HSE06@PBE predicts that an atomically thin sheet of MoWS₂Se₂ (space group Cm, no. 8) (2L) has a calculated direct band gap of 1.954 eV. In the lab, MoWS2Se2 (alloy, P63/mmc) shows an optical gap of 1.74 eV (nanostructure, UV-Vis absorbance).

HSE gives an atomically thin sheet of ScSbSe₂Te (space group R3m, no. 160) (layer number N = 1) a calculated direct band gap of 1.809 eV.

HSE gives GeSb₂SeTe₃ (space group R3m, no. 160) (remark: doubtful: the k-points may have missed a band edge, or a crossing of bands) a calculated direct band gap of 0.337 eV.

HSE06@PBE gives AlGaInN₃ (001) (space group P2₁, no. 4) (9.8 Å thin film) a calculated direct band gap of 2.807 eV.

PBEsol+D3 predicts that strontium hexaboride (311) (space group Pm3̄m, no. 221) (5.0 Å thin film) (remark: doubtful: the gap is so narrow that the bands may be crossed or inverted) has a calculated direct band gap of 0.246 eV. In experiments on bulk SrB6 (cubic hexaboride (CaB6 type), Pm-3m), the band gap is 1.0 eV (20 K, ARPES).

HSEsol predicts that sodium lanthanum oxide (110) (space group I4₁/amd, no. 141) (6.8 Å thin film) has a calculated direct band gap of 3.217 eV.

PBE+D3(BJ) predicts that an atomically thin sheet of tetradymite (Bi₂Te₂S) (2L) has a calculated direct band gap of 0.634 eV. In the lab, bulk Bi2Te2S (R-3m) shows a band gap of 0.22 eV (polycrystal, from the Seebeck coefficient against temperature).

HSE06@PBE gives the (010) surface of SnGe4STe4 (space group Cm) (4.2 Å film) a calculated direct band gap of 1.364 eV.

HSE gives HgCdSTe (112̄0) (space group R3m, no. 160) (4.4 Å thin film) a calculated direct band gap of 2.390 eV.

PBE+D3 gives the (110) facet of roquesite (copper indium sulfide) (5.9 Å thin film) a calculated direct band gap of 0.922 eV. Experiment gives bulk CuInS2 (chalcopyrite, I-42d) a band gap of 1.55 eV (direct).

HSE06@PBE gives AlInPSb (112̄0) (space group R3m, no. 160) (8.5 Å thin film) a calculated direct band gap of 1.723 eV.

PBE+D4 predicts that an atomically thin sheet of bismuth telluride iodide (space group P3m1, no. 156) (2L) has a calculated direct band gap of 1.402 eV. As measured, bulk BiTeI (P-3m1) has a band gap of 0.38 eV.

GGA-PBEsol gives hexagonal cadmium telluride (space group P6₃mc, no. 186) a calculated direct band gap of 0.828 eV. In experiments on CdTe (wurtzite, P63mc), the band gap is 1.53 eV (nanostructure, micro-photoluminescence).

HSE06@PBE gives lanthanum tantalate (010) (space group P2/c, no. 13) (17.0 Å thin film) a calculated direct band gap of 6.036 eV.

HSEsol gives CdHgSe₂ (112̄0) (space group P3m1, no. 156) (6.6 Å thin film) a calculated direct band gap of 2.076 eV.

GGA-PBEsol predicts that 3C-silicon carbide (110) (space group F4̄3m, no. 216) (slab thickness 6.2 Å, H-passivated) has a calculated direct band gap of 2.354 eV. Experiment gives bulk SiC (cubic, F-43m) a smallest direct gap of 6.0 eV (300 K).

LDA predicts that CdMgTe₂ (112̄0) (space group P3m1, no. 156) (9.2 Å thin film) has a calculated direct band gap of 1.917 eV.

PBE+D3(BJ) predicts that an atomically thin sheet of Zr₂Hf₃S₁₀ (space group C2/m, no. 12) (2L) has a calculated direct band gap of 1.062 eV.

HSE06@PBE gives the (001) surface of α-cristobalite SiO2 (space group P43212) (8.8 Å film) a calculated direct band gap of 5.621 eV. As measured, bulk SiO2 (P42/mnm) has an optical gap of 8.75 eV (single crystal, 290 K, optical absorption threshold).

HSE06@PBE gives alpha-quartz germanium oxide (0001) (space group P3₁21, no. 152) (5.6 Å thin film) a calculated direct band gap of 4.012 eV. Experiment gives bulk GeO2 (hexagonal, quartz type, P3121) a band gap of 6.6 eV.

TPSS gives a (001) film of ZrTiO4 (about 8 Å thick ({001} on the underlying tetragonal axes), with S for the outermost O) a calculated direct band gap of 1.538 eV.

LDA (VWN) gives SnSSe (space group P3m1, no. 156) a calculated direct band gap of 0.912 eV.

HSE predicts that SnTiS₄ (110) (space group Imma, no. 74) (10.0 Å thin film) has a calculated direct band gap of 1.693 eV.

GGA-PBE predicts that the (0001) surface of NaMo3Se3 (space group P63/m) (9.0 Å film) (remark: doubtful: the gap is so narrow that the bands may be crossed or inverted) has a calculated direct band gap of 0.060 eV.